Simulation summary

Formula  Space group  System  Functional  Volume per atom [Å³ per atom]  measured
Bi2 Ge1 Te4  R-3m, No. 166  under biaxial strain of -1% in the (0001) plane  GFN1-xTB (tight binding)  28  unstrained Bi2 Ge1 Te4 (R-3m): volume 29.61 Å³/atom (diffraction)
Al3 Ga3 In2 N8  Pm, No. 6  under biaxial strain of -2% in the (001) plane  DFT-r2SCAN  12  -
Ag2NiV2F14  C2/m  -  PBE+U  14  -
Cu2 Ni1 Sn1  Cmcm, No. 63  under biaxial strain of -0.5% in the (001) plane  DFT-PBEsol  13  unstrained Cu2 Ni1 Sn1 (Fm-3m): volume 13.26 Å³/atom (diffraction)